Simulation summary

r2SCAN run on Cs2IrF6 in P-3m1 finished: calculated density = 5.65 g/cc, energy above the lowest-energy combination of other phases = -61 meV per atom, atomization energy per atom = 3.98 eV atom⁻¹
r2SCAN+rVV10 run on Ba2AgO2Cl in P63/mmc finished: volume = 25.6 A^3/atom
r2SCAN+rVV10 run on CsNi2As2 in I4/mmm finished: formation energy per atom = -0.46 eV atom⁻¹
r2SCAN run on PaOs2Si2 in I4/mmm (remark: the magnetic order is undecided) finished: magnetization M = 0.04 μ_B/atom
r2SCAN run on La4YS4Cl in C2/m finished: magnetization M = 0.00 μ_B/atom
r2SCAN+rVV10 run on RaPtF6 in R-3 finished: formation energy per atom = -2.69 eV atom⁻¹
r2SCAN+U run on MnAsO4 in P-1 finished: volume = 12.7 A^3/atom [observed: MnAsO4 (P21/c): volume 11.89 Å³/atom (293 K, diffraction)]
PBEsol against the same mixture run on MgNb2N4 in Cc, compare: mixture finished: PBEsol decomposition energy ΔE_decomp (compound minus competing-phase mixture) = 14 meV per atom
r2SCAN run on BaPdGe in P213 finished: calculated density = 6.66 g/cc, energy above the lowest-energy combination of other phases = -103 meV per atom, atomization energy per atom = 4.16 eV atom⁻¹, D(E_F) = 0.22 per eV per atom
HSE06 run on Sr2Cd2P2Te in R-3m finished: calculated minimum direct band gap = 1.56 eV
r2SCAN run on W4CoC2P2 in P-4m2 finished: bulk modulus B = 300 GPa
PBE run on Au4Al in I4/m finished: formation energy per atom = -0.18 eV atom⁻¹